Calculated properties

Crystal & Symmetry & System & Method & Remark & Result & measured \\
\hline
wolframite nickel(II) tungstate & - & - & optB88-vdW & not the ground state & net moment 0.33 μB/atom & - \\
cubic MgPtZnIn & F$\bar{4}$3m & - & HSE06 & - & computed band gap 0.00 eV & - \\
monoclinic lead(II) sulfide & P2$_{1}$/m & at p = 6 GPa & r2SCAN & - & longest distance from S to its first shell of neighbours 3.064 Å; change in volume -15.47 % & - \\
orthorhombic CsAuO$_{2}$ & Cmcm & - & PBEsol & - & static permittivity 6.7 & - \\
Ni3AgAu2In6 & R-3 & +1.5% biaxial strain in the (0001) plane & r2SCAN & - & computed band gap 0.00 eV & - \\
AuS2Cl & C2221 & - & PET-OMat-S+D3(BJ) (machine-learned potential) & - & energy of formation -0.26 eV/atom & - \\
tetragonal MgTl$_{2}$Se$_{4}$ & P$\bar{4}$2m & - & PET-OMAD-S (machine-learned potential) & - & bulk modulus 27 GPa & - \\
monoclinic As$_{3}$PSe$_{6}$ & Pm & same cell size and shape as As$_{3}$PTe$_{6}$ & rVV10 & without LO-TO splitting & top optical phonon 322 cm-1 & - \\
half-Heusler TiCoSb & F-43m & -1% uniaxial strain along [110] & PBEsol & - & lowest optical phonon at the zone centre (negative if imaginary) 237.4 cm⁻¹; mean lattice thermal conductivity at 300 K 25.18 W/(m K); mean lattice thermal conductivity at 300 K with a single isotope of each element 25.78 W/(m K) & unstrained TiCoSb (F-43m): thermal conductivity = 19 W/(m K) (polycrystal, 295 K) \\
orthorhombic antimony(III) fluoride & Ama2 & - & PET-OMAD-S+D3(BJ) (machine-learned potential) & - & volume 15.1 Å³/atom & volume = 16.76 Å³/atom (diffraction) \\
monoclinic ZnTeO$_{4}$ & P2/c & biaxial ε$_{∥}$ = +2.4%, (010) plane & HSE06 & - & lattice constant a 4.834 Å; lattice constant b 5.557 Å; lattice constant c 5.158 Å; density 6.180 g/cm³; mean distance to the nearest neighbour 1.927 Å; shortest distance from O to its first shell of neighbours 1.852 Å & - \\
rhombohedral Mg$_{2}$Cd$_{5}$Se$_{7}$ & R3m & - & HSE06 & - & computed smallest direct gap 1.847 eV & - \\
rock-salt magnesium selenide & - & +3.6% shear, axes [110] and [001] & HSE06 & without LO-TO splitting & top optical phonon 182 cm-1 & - \\
stannite copper cadmium tin selenide & I$\bar{4}$2m & - & r2SCAN+D3(BJ)+SOC & - & volume 24.1 Å³/atom & volume = 24.26 Å³/atom (diffraction) \\
tetragonal MgNi$_{2}$Al & P4/mmm & - & r2SCAN & - & bulk modulus 135 GPa & - \\
tetragonal Li$_{2}$HgBr$_{4}$ & I$\bar{4}$2m & - & LDA & - & computed smallest direct gap 2.305 eV & - \\